{"formula": "HgPb₂S₄Zn", "sg": "Cm, monoclinic", "case": "at the lattice parameters of Cd₂HgZnS₄", "xc": "r2SCAN+rVV10", "computed direct gap Eg,dir [eV]": 1.004}
{"formula": "6H-SiC", "sg": "P63mc", "case": "started as P63mc", "xc": "HSE06@PBE", "computed direct gap Eg,dir [eV]": 4.190, "observed": "SiC (3C, F-43m): smallest direct gap = 6.0 eV (298 K)"}
{"formula": "Ge₂SeTe", "sg": "R3̄m, rhombohedral", "xc": "GW (G0W0 from PBE)", "computed direct gap Eg,dir [eV]": 0.192}
{"formula": "orthorhombic N₅Ta₃", "case": "(001) in-plane biaxial strain of -2.4%", "xc": "LDA", "computed direct gap Eg,dir [eV]": 1.347}
{"formula": "AgCl₆Cs₂Sb double perovskite", "case": "(001) in-plane biaxial strain of +3%", "xc": "HSE06@PBE", "computed direct gap Eg,dir [eV]": 3.267}
{"formula": "HfO₄Ti", "sg": "C2/m, monoclinic", "case": "+3% axial strain in the [010] direction", "xc": "r²SCAN", "computed direct gap Eg,dir [eV]": 3.332}
{"formula": "CaP₂Zn₂", "sg": "P3̄m1, trigonal", "case": "(101̄0) in-plane biaxial strain of +1.5%", "xc": "PBE0", "computed direct gap Eg,dir [eV]": 2.647}
{"formula": "AlN₄Sc₂Y", "sg": "P2/m, monoclinic", "case": "-1.5% axial strain in the [010] direction", "xc": "r²SCAN", "computed direct gap Eg,dir [eV]": 0.675}
{"formula": "SnSi4C5", "sg": "I-4m2", "xc": "LDA", "computed direct gap Eg,dir [eV]": 1.168}
{"formula": "BP", "sg": "R-3m", "xc": "HSE06@PBE", "computed direct gap Eg,dir [eV]": 3.303, "observed": "BP (F-43m): smallest direct gap = 4.25 eV (film, photo- and electroreflectance)"}
{"formula": "GeN₄Si₂", "sg": "Pm, monoclinic", "xc": "LAK", "computed direct gap Eg,dir [eV]": 4.552}
{"formula": "InN₃Sc₂", "sg": "P3̄m1, trigonal", "xc": "HSE", "computed direct gap Eg,dir [eV]": 3.343}
{"formula": "HfSiC2", "sg": "P3m1", "case": "+3% biaxial strain in the (0001) plane", "xc": "GLLB-SC", "computed direct gap Eg,dir [eV]": 1.871}
{"formula": "tetragonal SrC2", "sg": "I4/mmm", "xc": "GW (G0W0 from PBE)", "computed direct gap Eg,dir [eV]": 4.470}
{"formula": "RbH2PO4", "sg": "P21/m", "xc": "PBE+D3(BJ)", "computed direct gap Eg,dir [eV]": 5.144}
{"formula": "wurtzite GaN", "case": "at the lattice parameters of AlN", "xc": "GW (G0W0 from PBE)", "computed direct gap Eg,dir [eV]": 3.479, "observed": "unstrained GaN (wurtzite, P63mc): band gap = 3.39 eV (298 K)"}
{"formula": "ZnO", "sg": "F-43m", "xc": "B3LYP", "computed direct gap Eg,dir [eV]": 2.365, "observed": "band gap = 3.27 eV (zinc blende)"}
{"formula": "C₇Si₆Sn", "sg": "R3m, rhombohedral", "case": "(0001) in-plane biaxial strain of -2%", "xc": "GGA-PBEsol", "computed direct gap Eg,dir [eV]": 2.042}
{"formula": "GeO₄Sn", "sg": "P3̄m1, trigonal", "xc": "r²SCAN", "computed direct gap Eg,dir [eV]": 2.083}
{"formula": "Ga4P3As", "sg": "Amm2", "xc": "LDA", "computed direct gap Eg,dir [eV]": 1.249}
{"formula": "As₂FePdSe₂", "sg": "P2₁, monoclinic", "case": "under an applied pressure of 2.5 GPa", "xc": "PBE0", "computed direct gap Eg,dir [eV]": 2.012}
{"formula": "GeN₈Si₅", "sg": "Pm, monoclinic", "case": "(001) in-plane biaxial strain of -4.5%", "xc": "GFN1-xTB (tight binding)", "computed direct gap Eg,dir [eV]": 4.026}
{"formula": "AlNbO₄", "sg": "P2₁, monoclinic", "case": "at the lattice parameters of ScNbO₄", "xc": "GGA-PBE", "computed direct gap Eg,dir [eV]": 3.317}
{"formula": "Ge₂PbSeTe₂", "sg": "P1, triclinic", "xc": "HSE06@PBE", "computed direct gap Eg,dir [eV]": 0.912}